First-principles data

Compound, Space group, Case, Method, Remark, Result, experiment
CoCuSbAs, P3m1, -, PET-OMat-S (machine-learned potential), -, E_form -0.07 eV/atom, -
zirconium(IV) silicate, P2_1/c, -, hybrid DFT (HSE06), -, computed VBM–CBM gap 4.28 eV, ZrSiO4 (I41/amd): band gap = 7.1 eV (estimate from synchrotron-excited luminescence spectra)
TiMoAl2, P3m1, -, PET-MAD-S 1.6 (machine-learned potential), -, E_form -0.01 eV/atom, -
HfSiC2, P6_3mc, -, MACE-MPA-0 (machine-learned potential), doubtful: it relaxed to a cell whose proportions differ from the given one's by over 8%, lowest optical phonon frequency at Γ (imaginary shown as negative) 57.87 1/cm, -
ordered In0.75Ga0.25Te0.5Se0.5, -, "atomically thin sheet, uniaxial strain εyy = -1%, y in-plane and ⊥ shortest lattice vector", SCAN, -, computed VBM–CBM gap 1.58 eV, -
sodium tetrahydroxoborate, P2_1/c, under 2 GPa, PBE+D3(BJ), -, computed Eg^dir 5.348 eV, -
YSiGeNbS8, I-4m2, -1% (001) biaxial strain, MACE-MPA-0 (machine-learned potential), -, energy relative to the unstrained structure 1.164 meV per atom; mean in-plane stress σ∥ (positive = tensile) -0.856 GPa, -
α-zirconium, -, -, DFT (LDA), doubtful, Fermi velocity averaged over the Fermi surface 3.062 10⁵ m/s, -